DFT-r2SCAN predicts that CsAuTe2Se in C2/c has a calculated band gap of 0.92 eV. DD-PBE0 gives TiSnO4 in I4_1/amd (using the HfSnO4 cell parameters) a calculated band gap of 4.24 eV. DFT-r2SCAN predicts that CrAlS3 in Cmc2_1 has a calculated band gap of 1.48 eV. HSE06+D3(BJ) predicts that CuSCO3F3 in R-3 has a calculated band gap of 4.13 eV. GW (G0W0 from HSE06) predicts that ordered Sc0.25Al0.75N in Amm2 ((010) plane strained biaxially by +2%) has a calculated band gap of 4.47 eV. evGW0@PBEsol predicts that chalcopyrite MgSiN2 (at p = 5 GPa) has a calculated band gap of 5.01 eV. In the lab, MgSiN2 (wurtzite-type superstructure, orthorhombic, Pna21) at ambient pressure shows a band gap of 5.6 eV (powder, X-ray absorption and emission spectroscopy). HISS predicts that Ga4AlP5 in I-4 has a calculated band gap of 2.56 eV. rMGGAC predicts that Cs2TeCl2Br4 in I4/mmm has a calculated band gap of 2.54 eV.